cubic gallium nitride (Fm3̄m, No. 225), on the lattice of ScN by DFT (PBEsol) => shear modulus (Hill average) 63.43 GPa, Young's modulus (Hill average) 153.3 GPa, elastic constant C11 103.8 GPa, elastic constant C12 79.45 GPa, elastic constant C44 157.8 GPa, Poisson's ratio (Hill average) 0.208; vs lab value: unstrained GaN (P63mc): shear modulus 123 GPa (isotropic average of measured elastic constants), Young's modulus 320 GPa, Poisson's ratio 0.183 (298 K)
orthorhombic Fe₁₀Re₂Tm (Immm, No. 71) by DFT (PBE) => formation energy 0.0 eV/atom
beta-silicon nitride (P6₃/m, No. 176) by HSE03 => theoretical band gap 5.5 eV; vs lab value: Si3N4 (amorphous): band gap 5.0 eV (stoichiometric)
orthorhombic ordered W₀.₅Mo₀.₅Se₂ (Pmma, No. 51) by PBE+D3(BJ) => volume 20 Å³/atom
rhombohedral Co₃Sn₂ (R3̄m, No. 166), +4.5% biaxial strain in the (0001) plane, other dimensions held by DFT (PBE) => density of states within about 0.2 eV of the Fermi level 1.201 states/eV per atom, spin polarisation near the Fermi level -40.26 %, largest spin moment on one atom 0.663 μB
hexagonal NiPtRu₂ (P6̄m2, No. 187) by DFT (PBE) => density 13.86 g/cm³, mean distance to the nearest neighbour 2.595 Å, lattice constant a 2.719 Å, lattice constant c 8.529 Å, mean distance from the Pt site to its 12 nearest neighbours 2.732 Å
HfZr3Se8 (R-3m) by DFT (LDA) => density of states within about 0.4 eV of the Fermi level 0.460 states/eV per atom
Heusler Co₂GeZn, on the lattice of FeCo2Ge by RPBE => density of states within about 0.2 eV of the Fermi level 0.646 states/eV per atom, mean Fermi velocity 2.950 10⁵ m/s, largest spin moment on one atom 0.253 μB
HfMn6Si6 (P6/mmm) by DFT (PBE) => lattice constant a 4.963 Å, lattice constant c 7.837 Å
trigonal ordered Sn₀.₂₅Si₀.₇₅ (P3m1, No. 156), +1.6% uniaxial strain along [11-20], other dimensions held by DFT (LDA) => lowest optical phonon at the zone centre (negative if imaginary) 64.64 cm⁻¹
rock-salt HfN (Fm-3m) by DFT (PBEsol) => density of states within about 0.2 eV of the Fermi level 0.298 states/eV per atom, energy relative to the P63/mmc structure -29.40 meV/atom
zinc-blende BP (F-43m) by AM05 => volume 12 Å³/atom; vs lab value: volume 11.68 Å³/atom (diffraction)
rhombohedral ordered Al₀.₅In₀.₅N (R3̄m, No. 166), +2.25% uniaxial strain along [0001] by SCAN => volume 11 Å³/atom
tetragonal Au₄Cr (I4/m, No. 87), on the lattice of TiAu4 by DFT (PBE) => resistivity times mean free path, ρλ (mean over directions) 11.03 10⁻¹⁶ Ω m², resistivity times mean free path, ρλ (in the basal plane) 10.88 10⁻¹⁶ Ω m², resistivity times mean free path, ρλ (along c) 11.34 10⁻¹⁶ Ω m²
tetragonal ordered Sn₀.₅Si₀.₅C (P4̄m2, No. 115) by HSE06@PBE => theoretical smallest direct gap 2.818 eV
rhombohedral ordered Cd₀.₅Zn₀.₅O (R3m, No. 160), +1% biaxial strain in the (0001) plane by PET-OMat-S (machine-learned potential) => energy relative to the unstrained cell 1.373 meV/atom, mean in-plane stress, positive in tension 1.509 GPa
monoclinic diphosphorus trisulfide (C2/m, No. 12) by PBE+D3(BJ) (remark: without LO-TO splitting) => highest zone-center phonon frequency 448 cm-1
orthorhombic ordered AlP₀.₂₅As₀.₅Sb₀.₂₅ (Amm2, No. 38) by DFT (PBEsol) => mean electron effective mass 0.21 m_e
Sn2SSe3, sheet by RPBE (remark: doubtful) => mean electron effective mass 0.36 m_e
monoclinic BiFeMoP (Pm, No. 6) by PET-OMat-S (machine-learned potential) => lowest optical phonon at the zone centre (negative if imaginary) 68.22 cm⁻¹
hcp Co (P63/mmc), at 15 GPa by MEAM (force field) (remark: without LO-TO splitting) => highest zone-center phonon frequency 311 cm-1
Ruddlesden-Popper Sr2TiO4 (I4/mmm) by rigid-ion Morse (force field) => volume 14 Å³/atom; vs lab value: volume 13.58 Å³/atom (diffraction)
cubic HgSb₃ (Pm3̄m, No. 221) by DFT (PBE) => density of states within about 0.2 eV of the Fermi level 0.706 states/eV per atom
orthorhombic Nb₂O₈TiV (Pmmm, No. 47) by PET-OMat-S (machine-learned potential) => volume 12 Å³/atom
Sc3TaO7 (Cmmm) by MACE-MPA-0+D3(BJ) (machine-learned potential) => shear modulus (Hill average) 92.07 GPa, Young's modulus (Hill average) 235.8 GPa, Poisson's ratio (Hill average) 0.281, longitudinal speed of sound in a polycrystal 7.436 km/s, transverse speed of sound in a polycrystal 4.107 km/s, elastic Debye temperature 597.9 K
Mg4Sb2Se (P4/mmm), on the lattice of Mg4As2Se by DFT (PBEsol) => density of states within about 0.2 eV of the Fermi level 0.352 states/eV per atom
monoclinic Ge₅PbSi₄ (Cm, No. 8) by PET-OMat-S (machine-learned potential) => formation energy 0.1 eV/atom
trigonal AlAsN₂ (P3m1, No. 156) by optB88-vdW => volume 14 Å³/atom
trigonal MoSSeTe₂Zr (P3m1, No. 156) by rev-vdW-DF2 => formation energy -0.7 eV/atom
Sb4Se3Te3, sheet, +1.5% biaxial strain in its plane by HSE06@PBE => theoretical band gap 1.0 eV
cubic PbSn₃Te₄ (Pm3̄m, No. 221) by DFT (r2SCAN) (remark: doubtful: it includes the strain energy of another functional's geometry) => formation energy -0.3 eV/atom
CSnZr₂ MAX phase (P6₃/mmc, No. 194), -1.5% biaxial strain in the (0001) plane by revTPSS => density of states within about 0.2 eV of the Fermi level 0.399 states/eV per atom